PET-OMat-S (machine-learned potential) gives YZnPb (space group Imma) an atomic volume of 24.5 Å³ per atom.
vdW-DF-cx predicts that PbSrHfSnO6 (space group Pmmm) (at p = 3 GPa) (remark: doubtful) has a directionally averaged hole effective mass (harmonic mean) of 1.562 m_e.
DFT (LDA) predicts that Ti2N2S (space group Cmc21) has an atomic volume of 16.8 Å³ per atom.
MACE-MPA-0 (machine-learned potential) gives CaTaFe4 (space group F-43m) a G_VRH of 45.97 GPa, an aggregate Young's modulus Y (VRH) of 124.5 GPa, an elastic tensor component C11 of 188.3 GPa, an elastic tensor component C12 of 120.3 GPa and an elastic tensor component C44 of 56.26 GPa.
In the lab, AlP (F-43m) shows an electronic permittivity of 7.54 and a refractive index of 3.027 (zincblende, 300 K). PBE+D3 predicts that B3 aluminum monophosphide has an average high-frequency dielectric constant of 8.110, a static refractive index n(0) averaged over directions of 2.848 and a signed birefringence (nε − nω) of 0.000.
Measurements on SiO2 (Cc) find a volume of 14.74 Å³/atom (diffraction). PET-OMat-S (machine-learned potential) gives SiO2 (silicon(IV) oxide) (space group Cc) an atomic volume of 15.7 Å³ per atom.
DFT (PBE) predicts that a sheet of BiVBr6 (+3% uniaxial strain along a shortest lattice vector, other dimensions held) has a VBM depth below vacuum of 5.84 eV.
DFT (LDA) gives Al4PSb2As (space group Pmm2) (at p = 2 GPa) a calculated band-gap energy of 0.59 eV.
DFT (LDA) gives MgSnN2 (magnesium tin nitride) (space group R3m) an atomic volume of 13.7 Å³ per atom.
DFT (r2SCAN) gives AlB3N2P2 (space group Cm) a calculated band-gap energy of 1.06 eV.
SevenNet-l3i5+D3(BJ) (machine-learned potential) gives Li2SbOF5 (space group P31) an atomic volume of 10.9 Å³ per atom.
Experimentally, unstrained PtFe (P4/mmm) has a band gap of 0 eV (metallic, no gap). DFT (PBEsol) predicts that PtFe (space group Pm-3m) (using the MnFe cell parameters) has a calculated band-gap energy of 0.00 eV.